Computed values

paraguanajuatite (bismuth triselenide)
functional: PBE+D3
remark: without LO-TO splitting
highest zone-center phonon: 178 cm⁻¹
lab value: highest zone-centre phonon = 178.2 cm⁻¹ (rhombohedral tetradymite, single crystal, 10 K, Raman scattering)

Cu2ZnSnO4 (space group P-3m1), +2.25% biaxial strain in the (0001) plane
functional: AM05
density of states within about 0.2 eV of the Fermi level: 0.586 states/eV per atom
largest spin moment on one atom: 0.000 μB

Al2In5N7 (space group C2, monoclinic)
functional: GFN1-xTB (tight binding)
lowest optical phonon at the zone centre (negative if imaginary): 77.99 cm⁻¹

NbTa3TiC5 (space group Imm2, orthorhombic), -0.75% uniaxial deformation along [001]
functional: WC
density of states within about 0.2 eV of the Fermi level: 0.308 states/eV per atom

ZnCd5S6 (space group R3, rhombohedral), -3% biaxial strain in (0001), no Poisson relaxation
functional: PBEsol
electron effective mass: 0.13 electron masses

Hf2SrBaO6 (space group P4/mmm, tetragonal), (110) plane strained biaxially by +0.8%
functional: PBEsol
volume: 14 Å³ per atom

HfVSi2 (space group R-3m)
functional: r2SCAN
theoretical band gap: 0.0 eV

AlGaBN3 (space group P3m1, trigonal), under 3 GPa
functional: PET-MAD-S 1.6 (machine-learned potential)
volume: 9 Å³ per atom

niobium(III) nitride (space group P63mc, hexagonal)
functional: PET-OMAD-S (machine-learned potential)
volume: 13 Å³ per atom
lab value: NbN (Fm-3m): volume = 10.57 Å³/atom (diffraction)

Co4Mn2GeSb (space group R-3m, rhombohedral), (0001) plane strained biaxially by -3%
functional: LDA
largest spin moment on one atom: 2.883 μB
mean in-plane stress, positive in tension: -11.83 GPa

Ni3Pt3FeMn (space group P4mm, tetragonal)
functional: MACE-MPA-0 (machine-learned potential)
shear modulus (Hill average): 92.14 GPa
Young's modulus (Hill average): 241.1 GPa
elastic constant C11: 300.4 GPa
elastic constant C12: 164.5 GPa
elastic constant C13: 169.8 GPa
elastic constant C33: 278.9 GPa

Al2TiLa3O9 (space group Cmmm, orthorhombic)
functional: r2SCAN
density of states within about 0.4 eV of the Fermi level: 0.187 states/eV per atom
spin polarisation near the Fermi level: 60.50 %
largest spin moment on one atom: 0.705 μB

Ni3CoSi8 (space group Cmmm, orthorhombic), +0.8% uniaxial deformation along [010]
functional: PET-MAD-S 1.6 (machine-learned potential)
volume: 13 Å³ per atom

L12-ordered Au3Cu
functional: EAM (force field)
volume: 16 Å³ per atom
lab value: volume = 15.58 Å³/atom (diffraction)

HgInGaTe4 (space group C2)
functional: mBJ
theoretical band gap: 1.3 eV

δ3-molybdenum mononitride, +1.5% uniaxial deformation along [0001]
functional: MACE-MPA-0 (machine-learned potential)
remark: doubtful
volume: 10 Å³ per atom
lab value: unstrained MoN (P63mc): volume = 10.01 Å³/atom (diffraction)

PtSnTe4 (space group P2/m, monoclinic)
functional: PBE+D3(BJ)
volume: 27 Å³ per atom

GaInSe2 (space group R3m, rhombohedral)
functional: HSE06@PBE
theoretical band gap: 0.8 eV

lithium metatantalate (space group R-3c, rhombohedral), under 4 GPa
functional: PBE
volume: 11 Å³ per atom
lab value: LiTaO3 (R3c) at ambient pressure: volume = 10.57 Å³/atom (293 K, diffraction)

bcc titanium
functional: MACE-MPA-0 (machine-learned potential)
volume: 17 Å³ per atom
lab value: volume = 17.68 Å³/atom (298 K, diffraction)

3R-MoS2 (space group R3m), +0.75% biaxial strain in the (0001) plane
functional: LDA
theoretical band gap: 0.7 eV

In2BAs3 (space group P3m1, trigonal), fixed Ga2BAs3 cell
functional: LDA
theoretical band gap: 0.0 eV

NiCoFe2 (space group P4/mmm, tetragonal), sheared by +1.5% between the [001] and [100] axes
functional: PBEsol
density of states within about 0.4 eV of the Fermi level: 1.078 states/eV per atom
spin polarisation near the Fermi level: -68.51 %
largest spin moment on one atom: 2.720 μB
energy relative to the unstrained cell: 0.892 meV/atom
shear stress: 1.749 GPa

Co2WMoO8 (space group P2), -1.2% uniaxial strain along [100]
functional: PBE
theoretical band gap: 0.0 eV

HgAgAsS3 (space group Cc, monoclinic)
functional: PBE+D3
hole mass (harmonic mean over directions): 1.132 m_e

Au6Mn3Sr2 (space group C2/c, monoclinic)
functional: PBE
volume: 21 Å³ per atom

GaIn2Sb2As (space group Imm2, orthorhombic)
functional: PBEsol
lattice constant a: 4.398 Å
lattice constant b: 13.26 Å
lattice constant c: 6.230 Å
density: 5.645 g/cm³
mean distance to the nearest neighbour: 2.610 Å

antimony monophosphide, two-dimensional crystal, +4.5% in-plane biaxial strain
functional: PBE
theoretical band gap: 0.3 eV

Ge3Si3N8 (space group C2, monoclinic)
functional: SevenNet-l3i5 (machine-learned potential)
shear modulus (Hill average): 119.0 GPa
Young's modulus (Hill average): 300.6 GPa
Poisson's ratio (Hill average): 0.263
Vickers hardness (empirical estimate): 17.98 GPa
longitudinal speed of sound in a polycrystal: 8.948 km/s
transverse speed of sound in a polycrystal: 5.076 km/s

In2CdGeO6 (space group P-6m2, hexagonal)
functional: LDA
density of states within about 0.2 eV of the Fermi level: 0.079 states/eV per atom

PbLiKN2 (space group P-4m2, tetragonal)
functional: PBE
bulk modulus: 42 GPa

NaLi2Bi3S6 (space group C2/m), +3% biaxial strain in the (010) plane, other dimensions held
functional: PBE
energy relative to the unstrained cell: 10.91 meV/atom
mean in-plane stress, positive in tension: 2.363 GPa